Computed values

HISS predicts that FeNi2Ga (P4/mmm) has a net magnetic moment μ of 0.99 μB per atom. As measured, FeNi2Ga (orthorhombic martensite) has a saturation moment per atom of 0.792 μB (5 K).

AM05 gives Cr₃Ta₄C₇ (R3) (spins up-up-down) a net magnetic moment μ of 0.09 μB per atom.

r²SCAN gives Cu2CrGaO4 (P-3m1) (spins parallel) a net magnetic moment μ of 0.38 μB per atom.

r²SCAN gives CrVB₄ (Pmma) a net magnetic moment μ of 0.37 μB per atom.

GGA-PBEsol predicts that Co₄HfSc₃ (Pmmm) (-1.5% biaxial strain in the (001) plane) has a net magnetic moment μ of 0.14 μB per atom.

LDA predicts that IrUSi (Pnma) (+1.5% biaxial strain in the (001) plane) has a net magnetic moment μ of 0.33 μB per atom.

HSE predicts that CrV₂TiN₄ (Cmmm) (remark: doubtful) has a net magnetic moment μ of 0.20 μB per atom.

WC gives NpSi3 (P4/mmm) a net magnetic moment μ of 0.00 μB per atom.

GGA-PBEsol predicts that UAsTe (P4/nmm) (+4.5% biaxial strain in the (001) plane, other dimensions held) has a net magnetic moment μ of 0.76 μB per atom. Experimentally, unstrained UAsTe (I4/mmm) has a saturation moment per atom of 0.43 μB (magnetization).

r²SCAN predicts that EuBa₂Sb₂ (P-3m1) has a net magnetic moment μ of 1.40 μB per atom.

r²SCAN predicts that Pd₆CoFe (P4/mmm) (-2.25% biaxial strain in the (001) plane) has a net magnetic moment μ of 0.94 μB per atom.

r²SCAN gives MgMn₈Ta₃ (P3m1) a net magnetic moment μ of 0.59 μB per atom.

r²SCAN gives FePt2Mn6 (C2/m) (on the lattice of FePt2Ni6) a net magnetic moment μ of 2.40 μB per atom.

r²SCAN gives FeRbO₆I (P312) (at 5 GPa) a net magnetic moment μ of 0.22 μB per atom.

r²SCAN gives Cs2VI5Br (I4mm) (remark: doubtful: the smearing may have much effect on the result) a net magnetic moment μ of 0.11 μB per atom.

rev-vdW-DF2 predicts that Sn₂MnO₂Cl₂ (C2/m) (spins up-up-down) has a net magnetic moment μ of 0.24 μB per atom.

HSE predicts that CrTi₂CN₂ (Fmm2) (at 4 GPa) has a net magnetic moment μ of 0.00 μB per atom.

r²SCAN predicts that Al₂GaCr (I4/mmm) has a net magnetic moment μ of 0.00 μB per atom.

HSE predicts that RhCs₂F₅ (P4/mmm) has a net magnetic moment μ of 0.00 μB per atom.

rMGGAC predicts that NiBa₂F₆ (P-3m1) has a net magnetic moment μ of 0.22 μB per atom.

HSE predicts that CsUCuSe3 (Cmcm) (+0.5% biaxial strain in the (100) plane) has a net magnetic moment μ of 0.33 μB per atom.

HISS gives CrNb₂Ti₂N₅ (R-3m) (R-3m order with 43% unlike pairs) a net magnetic moment μ of 0.24 μB per atom.

rVV10 gives Ni₇V (P-6m2) (on the lattice of HfNi7) a net magnetic moment μ of 0.03 μB per atom.

r2SCAN+SOC predicts that Ga₂Au₂Ce (I4/mmm) (remark: doubtful) has a net magnetic moment μ of 0.20 μB per atom.

OFR2 gives CuFeAg₂Sb₂O₈ (P-4) a net magnetic moment μ of 0.36 μB per atom.

LDA predicts that Ag₄Mo (I4/m) (remark: doubtful: the run may have ended in a false, metastable or unconverged electronic or spin state) has a net magnetic moment μ of 0.00 μB per atom.

GGA-PBEsol predicts that Al₄NiCoRh₂ (R-3m) (on the lattice of Rh2CoPtAl4) has a net magnetic moment μ of 0.06 μB per atom.

WC gives CoCuNi₆ (P4/mmm) a net magnetic moment μ of 0.67 μB per atom.

r²SCAN predicts that Bi₂PtPdTm₂ (P-4m2) has a net magnetic moment μ of 0.57 μB per atom.

PBEsol+SOC gives Pd₂UGe₂ (I4/mmm) (remark: not the ground state) a net magnetic moment μ of 0.34 μB per atom.

r2SCAN+rVV10 predicts that C₁₄H₂₄N₂NiO₁₅P₄ (C2/c) (at 2 GPa) has a net magnetic moment μ of 0.03 μB per atom.

GGA-PBEsol predicts that fcc Fe (-0.5% uniaxial strain along [110]) has a net magnetic moment μ of 0.38 μB per atom. Experiment gives Fe (fcc, Fm-3m) a saturation moment per atom of 2.5 μB (film, metastable fcc, epitaxial, high-spin, lattice constant 3.65 A).